r²SCAN predicts that Ba2CrNbO6 (space group P63/mmc, No. 194) has an atomic volume of 13.4 Å^3/atom.
the study of a defect (r2SCAN, against HSE06's band edges, with one trapped carrier's self-interaction removed) predicts that arsenic incorporated on the sulfur sublattice in ZnAlPS (space group R3m, No. 160) has a defect formation energy for a midgap Fermi level, minimized over the allowed atomic chemical potentials of 0.31 eV.
r2SCAN+rVV10 gives Ag2GeSeS2 (space group Cc, No. 9) a total magnetic moment per atom of 0.00 Bohr magnetons per atom.
r2SCAN+U gives Y2FeCrO6 (space group P21/c, No. 14) a bulk elastic modulus of 200 GPa.
r²SCAN gives the Mn5Ga2Al(114) surface (space group I4/mmm, No. 139) a specific surface energy of 1.36 J m-2.
r²SCAN gives GaVO4 (space group I-4, No. 82) a bulk elastic modulus of 9 GPa.
r2SCAN+rVV10 predicts that PbSn2As2 (space group R-3m, No. 166) has a total magnetic moment per atom of 0.00 Bohr magnetons per atom.
r²SCAN gives Gd6Zn23 (space group Fm-3m, No. 225) a highest magnetic moment on any atom of 7.19 μB, a μ_0M_s of 0.00 T, an unsigned degree of spin polarisation at EF of 0.00 % and an E(lowest non-FM order) − E(FM) of -30 meV per magnetic atom.
r2SCAN+rVV10 predicts that GaSbTe2 (space group R3m, No. 160) has a bulk elastic modulus of 26 GPa.
r²SCAN gives LaAl5 (space group P6/mmm, No. 191) a signed spin polarisation of the current (majority +, minority −) of 0.00 %, an ωp,min over all directions of 5.67 eV, an ωp (maximum over directions) of 6.28 eV, a bulk resistivity times mean free path, ρ0λ of 11.3 10⁻¹⁶ Ω m², a product of bulk resistivity and mean free path along the most favourable axis of 9.9 10⁻¹⁶ Ω m² and a ρ × λ (worst-case axis) of 12.1 10⁻¹⁶ Ω m².
r²SCAN gives Hg3BeTe4 (space group I-42m, No. 121) a heat of formation of -0.25 eV/atom.
r²SCAN gives ScRuGa2 (space group P21/m, No. 11) a total magnetic moment per atom of 0.00 Bohr magnetons per atom.
r²SCAN predicts that the Sr4Ti5Si4O22(110) surface (space group C2/m, No. 12) has a specific surface energy of 1.20 J m-2.
r²SCAN predicts that the Ti4InN(021) surface (space group Cmcm, No. 63) has a specific surface energy of 1.82 J m-2.
r²SCAN gives hexagonal Ti6Sn5 a calculated energy band gap of 0.00 eV. Experiment gives it a band gap of 0 eV (a metal, no gap).
r2SCAN+rVV10 gives the rock-salt YSb(100) surface a vacuum work function of 4.13 eV.